When cubic O3SrTi in No. 221 is calculated with HSEsol, the maximum Gamma-point phonon wavenumber with the LO-TO correction is 805 cm-1.
We ran DFT (r2SCAN) on layered monoclinic GeS2 and found that its theoretical Eg (direct) is 2.68 eV.
When Ge3Lu5 in No. 193 is calculated with r²SCAN+D3, the volume per atom is 22 A^3/atom.
When β-BiKSe2 is calculated with DFT (r2SCAN), the theoretical bandgap is 1.5 eV. Experiment gives BiKSe2 (R-3m) a band gap of 1.09 eV (powder, diffuse reflectance).
We ran vdW-DF3-opt2 on MnWO4 in P2/c and found that its spin magnetic moment of Mn is 3.87 μ_B. Measurements on MnWO4 (P2/c) find an ordered moment of 4.6 μB (for Mn, at a low temperature, by neutron powder diffraction, on a polycrystal).
We ran RPBE on Ru2SiV in No. 225 and found that its lattice parameter a is 5.965 Å.
When Ba3ClInS4 in No. 140 is calculated with hybrid DFT (HSE06), the formation enthalpy is -2.0 eV per atom.
We ran revPBE+D3 on rutile CrO2 and found that its spin magnetic moment of Cr is 1.75 μ_B.
When NaLuS2 in R-3m is calculated with rVV10, the formation enthalpy is -1.9 eV per atom.
When CaN2Zn2 in No. 164 is calculated with revPBE, the lattice parameter a is 3.498 Å and the lattice parameter c is 6.099 Å. In the lab, it shows a = 3.464, c = 6.01 Å (powder X-ray diffraction).
When palmierite-type Ba3O8V2 (r2SCAN-optimized structure) is calculated with r²SCAN with independent particles and HSE06's gap, where absorption reaches 1 per μm (remark: by direct transitions alone, 0.17 eV above the indirect gap), the theoretical optical band gap is 5.55 eV. Measurements on it find an optical gap of 4.0 eV (rhombohedral, fundamental absorption boundary, optical absorption).
When antifluorite Na2Se (cell and ions relaxed in r2SCAN+rVV10) is calculated with DD-r²SCANH with spin-orbit coupling, the theoretical Eg (direct) is 4.07 eV.
We ran DFT (PBE) on alpha-MgH2 in P42/mnm and found that its lattice parameter a is 4.517 Å and its lattice parameter c is 3.013 Å. In the lab, MgH2 (P42/mnm) shows a = 4.517, c = 3.022 Å (rutile, tetragonal, 300 K, synchrotron powder XRD).
When antifluorite Rb2S is calculated with B3LYP, the lattice parameter a is 7.892 Å. Measurements on Rb2S (Fm-3m) find a = 7.665 Å (fluorite or antifluorite type).
We ran B3LYP on hcp Er and found that its volume per atom is 32 A^3/atom. In the lab, it shows a volume of 30.50 Å³/atom (43 K, diffraction).
When Pr3Ga3Ge2O10S3 in P-62c is calculated with LAK, the lattice parameter a is 10.194 Å and the lattice parameter c is 7.484 Å.
When Ba3O15Sr2Ti5 in No. 12 (structure relaxed with r2SCAN+D4) is calculated with DFT (r2SCAN) (remark: of the electrons alone, at long wavelengths), the optical refractive index is 2.42 and the birefringence Δn is 0.00263. As measured, Ba0.6Sr0.4TiO3 (alloy, Pm-3m) has a refractive index of 2.2 (film, at 790 nm).
When Au in Fm-3m is calculated with revPBE+D3, the K0 is 171 GPa. Experiment gives Au (Fm-3m) a bulk modulus of 167 GPa.
When Ag5CsTe3 in No. 136 is calculated with HSEsol, the theoretical bandgap is 0.5 eV.
We ran optB86b-vdW on Cs5P5Se12 in P-4 and found that its formation enthalpy is -0.6 eV per atom.
When EuSe2 in I4/mcm is calculated with DFT (PBE), the spin magnetic moment of Eu is 6.73 μ_B.
When α-MoO3 in No. 62 is calculated with DFT (r2SCAN), the formation enthalpy is -2.0 eV per atom. In experiments on MoO3 (Pnma), the formation enthalpy is -745 kJ/mol (orthorhombic, 298 K).
When lithiophilite (LiMnO4P) is calculated with PBE+D3 (remark: D3 may have made this false), the spin magnetic moment of Mn is 4.09 μ_B. Experiment gives it an ordered moment of 4.29 μB (olivine, for Mn).
When H2O7Ti3 in No. 12 is calculated with vdW-DF-cx, the volume per atom is 12 A^3/atom. In the lab, it shows a volume of 11.31 Å³/atom (300 K, diffraction).